rhombohedral Ni5O8 (No. 166) by r2SCAN+U → maximum local magnetic moment 1.67 μ_B, magnetization 0.00 T, energy advantage of parallel spin alignment over the best alternative arrangement -106 meV per magnetic atom
orthorhombic La2ZnGa3(1 1 0) (No. 69) by r²SCAN → surface energy 1.08 J/m^2
orthorhombic ThCo2Ni3 (No. 65) by r²SCAN → volume 13.9 A^3/atom
orthorhombic CaAs2 (No. 33) by HSE → computed energy gap 1.50 eV
Li2TeS3 (P21/c) by HSE → computed energy gap 1.80 eV; vs measured: optical gap = 1.95 eV (at an unstated temperature, from the optical absorption spectrum)
LiMgN (Pnma), (011) surface by r²SCAN → surface energy 0.95 J/m^2
Li4MgN2 (Immm) by r²SCAN → computed minimum direct energy gap 0.30 eV
trigonal YTiSbO6 (No. 149) by r²SCAN → volume 12.5 A^3/atom
cubic Cu3MoTe4 (No. 215) by PBEsol+DMFT at 600 K with a fixed double counting, paramagnetic → DMFT bandgap Eg in the PM phase 0.0 eV, m*/m_band (DMFT) 1.24, Sommerfeld constant per formula unit calculated within DMFT 22.7 mJ/(mol K²), highest DMFT-calculated instantaneous local moment along the quantization axis 1.88 μ_B, maximum persistent local moment μ_loc (one Cartesian component, paramagnetic DMFT) 0.60 μ_B
CaCoN (P42/mmc), (101) surface by r²SCAN → VBM depth below vacuum 2.85 eV
monoclinic BiInS2(1 1 -1) (No. 11) by r²SCAN → VBM depth below vacuum 5.10 eV
monoclinic HfZr3Se6(1 0 -1) (No. 12) by r²SCAN → WF 4.00 eV